Measurements on AgPt3 (Pm-3m) find a volume of 14.83 Å³/atom (diffraction). When L12 AgPt₃ is calculated with PET-MAD-S 1.6 (machine-learned potential), the average volume per atom is 15.7 A^3/atom.